Simulation summary

compound, space group, theory, result, expt.
KNaLu2O4, R-3m, r2SCANh, cell volume per atom 14 Å3/atom, -
NpNH, P4/nmm, r2SCAN, formation enthalpy -1.2 eV atom⁻¹, -
GdNi3IrB, Cmm2, r2SCAN, ρ 11.23 g/cm³; energy above the convex hull of competing phases 32 meV atom⁻¹; cohesive energy (E_coh) 5.70 eV atom⁻¹; electronic density of states at the Fermi level N(EF) 0.54 per eV per atom, -
cupric iodate, P2_1, r2SCAN+D4, calculated Eg 1.3 eV, -
Cs4Rb3Fe2F11, I4mm, r2SCAN+U, largest atomic magnetic moment 3.43 μ_B; magnetisation μ0M 0.00 T, -
Nb4O5, Cmmm, PBE, cell volume per atom 12 Å3/atom, Nb4O5 (P42/nmc): volume 11.83 Å³/atom (diffraction)
CaGdMg2, Fm-3m, PBE, modulus of rigidity (G) 21 GPa; Young's modulus 51 GPa, -
CaY4ON4, I4/mmm, HSE06, calculated lowest direct bandgap 1.34 eV, -
CdV2SBr4, P-3m1, r2SCAN+rVV10, largest atomic magnetic moment 2.41 μ_B; magnetisation μ0M 0.00 T; E(lowest non-FM order) − E(FM) -165.3 meV per magnetic atom, -
Rb6PtS2, Immm, r2SCAN+rVV10, formation enthalpy -0.8 eV atom⁻¹, -
BiHgO3, R3, r2SCAN+D4, ρ 10.29 g/cm³; energy above the convex hull of competing phases 84 meV atom⁻¹, -
CrSi, P213, r2SCAN, modulus of rigidity (G) 106.4 GPa; Young's modulus 259 GPa, Young's modulus 269.78 GPa
VMnP2, Pmc2_1, r2SCAN, ρ 5.16 g/cm³; cohesive energy (E_coh) 4.38 eV atom⁻¹; electronic density of states at the Fermi level N(EF) 0.322 per eV per atom, -
CeCoGa5, P4/mmm, r2SCAN, largest atomic magnetic moment 0.59 μ_B; magnetisation μ0M 0.07 T; modulus of the electron spin polarization P(EF) 27 %; E(lowest non-FM order) − E(FM) 6 meV per magnetic atom, -
Si9O16(OH)4, C2, r2SCAN+rVV10, calculated Eg 6.4 eV, -
titanium diantimonide, I4/mcm, derived from the RPA on formation and cohesion (on PBEsol's orbitals), compound formation energy per antimony atom in the random phase approximation -0.72 eV, -
tantalum oxydichloride, C2/m, PBE, magnetization M 0.0 μB/atom, -
Ca3In2Te4, P-3m1, r2SCAN, high-frequency dielectric constant ε∞ (r2SCAN) 9.32, -
HfOCl2F, P42/mmc, r2SCAN, ρ 3.89 g/cm³; energy above the convex hull of competing phases 294 meV atom⁻¹; cohesive energy (E_coh) 4.95 eV atom⁻¹, -
Mg4P2Te, I-4m2, HSE06, cell volume per atom 25 Å3/atom, -
MnCu3Ge2, P-3m1, r2SCAN+rVV10, ρ 8.10 g/cm³; cohesive energy (E_coh) 3.98 eV atom⁻¹; electronic density of states at the Fermi level N(EF) 0.279 per eV per atom, -
Bi2O2Se, P-3m1, DD-r2SCANH with spin-orbit coupling, excess of the smallest direct bandgap over the fundamental bandgap at the DD-r2SCANH level 0.00 eV, -
CaNiGe2O6, C2/c, r2SCAN+U, formation enthalpy -2.2 eV atom⁻¹, -
Pb2La2O7, Cmc21, r2SCAN, high-frequency dielectric constant ε∞ (r2SCAN) 5.55, -